Computed values

PBEsol predicts that IrPt2Fe (space group Pmmm) (remark: not the ground state) has a magnetic moment of 0.78 μB/atom. GW (G0W0@PBE) predicts that Al₃P₂N (space group I4̄m2) has a theoretical bandgap energy of 1.74 eV. PBEsol predicts that Ag₂Y₂SeS₃ (space group Cm) has a polycrystalline P-wave velocity of 4.079 km s⁻¹, a S-wave velocity of the polycrystalline material of 2.065 km s⁻¹ and a Debye temperature from elastic constants of 242.1 K. PET-OMat-S (machine-learned potential) predicts that IrVZr (space group Imma) has a lowest ω_opt(Γ) (< 0 if imaginary) of 108.4 cm^-1. r2SCAN+D3(BJ) gives ReCs₃O₄ (space group I4̄2m) a V/N of 23.5 Å^3/atom. r²SCAN predicts that PdZrTiMg (space group Cmm2) has a V/N of 18.8 Å^3/atom. rVV10 predicts that Ga₃In₃SSe₅ (space group Cm) has a lowest ω_opt(Γ) (< 0 if imaginary) of 42.54 cm^-1. PET-OMAD-S (machine-learned potential) predicts that VTi₃C₂As₂ (space group P3m1) has a Voigt–Reuss–Hill shear modulus of 101.6 GPa, a Hill-averaged Young's modulus of 255.3 GPa, a single-crystal elastic constant C11 of 269.2 GPa, a single-crystal elastic constant C12 of 112.0 GPa, a single-crystal elastic constant C13 of 133.3 GPa and a single-crystal elastic constant C33 of 279.4 GPa. MACE-MPA-0+D3(BJ) (machine-learned potential) gives Ti₂PbSnO₆ (space group P4mm) (remark: without LO-TO splitting) a maximum zone-center phonon frequency (no LO-TO splitting) of 894 cm^-1. PBEsol predicts that ZnK₃F₆ (space group P1̄) has a lowest ω_opt(Γ) (< 0 if imaginary) of 42.69 cm^-1. optB88-vdW predicts that CuSrGe (space group P6₃/mmc) has a V/N of 24.2 Å^3/atom. HSE06 predicts that VAu₃Se₄ (space group P4̄3m) ((110)-plane biaxial strain: -0.75%) has a V/N of 27.5 Å^3/atom. r2SCAN+D3(BJ)-ATM gives La₄N₂S₃ (space group C2/c) (under uniaxial strain of -3% in the [010] direction) a direction-averaged optical dielectric constant of 6.307 and a zero-frequency electronic refractive index (directional average) of 2.511. r2SCAN+D3(BJ)-ATM gives CuLuO₂ (space group P6₃/mmc) a static dielectric constant of 10.4. HSE06 predicts that YAl₂ (space group I4/mmm) (at the lattice parameters of Mg₂Y) has an average DOS within approximately ±0.2 eV of the Fermi level of 0.762 states/eV per atom and an average v_F of 5.670 10⁵ m/s. PBEsol predicts that YLaInSn (space group F-43m) (on the lattice of CaLaInSn) has an average DOS within approximately ±0.2 eV of the Fermi level of 0.867 states/eV per atom, an average v_F of 3.993 10⁵ m/s, a direction-averaged Drude plasma frequency of 4.308 eV and a direction-averaged ρλ of 16.10 10⁻¹⁶ Ω m². HSE06 predicts that calcite LuBO3 (space group R-3c) has a V/N of 11.4 Å^3/atom. Measurements on LuBO3 (R-3c) find a volume of 11.31 Å³/atom (diffraction). HSE06+D3(BJ) gives Lu₂S₂BrI (space group Pmm2) a K_0 of 28 GPa. LDA+U gives LuGeTe₃ (space group P3̄1m) a theoretical smallest direct gap of 0.821 eV. PBEsol gives Cd₆S₃Se₂Te (space group P4̄m2) an average electron effective mass of 0.07 m_e. PBEsol predicts that AlGa₂Sb₂As (space group Imm2) has a directional harmonic mean hole mass ⟨1/m_h*⟩⁻¹ of 0.090 m_e, a Voigt–Reuss–Hill shear modulus of 33.85 GPa, a Hill-averaged Young's modulus of 85.08 GPa, a Poisson's ratio (Voigt–Reuss–Hill average) of 0.257 and a hardness (Vickers, empirical estimate) of 5.112 GPa. r²SCAN predicts that Nb₂GaLuO₈ (space group Cm) (remark: without LO-TO splitting) has a maximum zone-center phonon frequency (no LO-TO splitting) of 899 cm^-1. PBEsol gives Ba2Y2AsP (space group Imma) a V/N of 34.0 Å^3/atom. PET-MAD-S 1.6 (machine-learned potential) predicts that CdLi₂Cl₂Br₂ (space group Cmmm) has a Voigt–Reuss–Hill shear modulus of 12.05 GPa, a Hill-averaged Young's modulus of 31.23 GPa, a Poisson's ratio (Voigt–Reuss–Hill average) of 0.296, a polycrystalline P-wave velocity of 3.330 km s⁻¹, a S-wave velocity of the polycrystalline material of 1.794 km s⁻¹ and a Debye temperature from elastic constants of 210.8 K.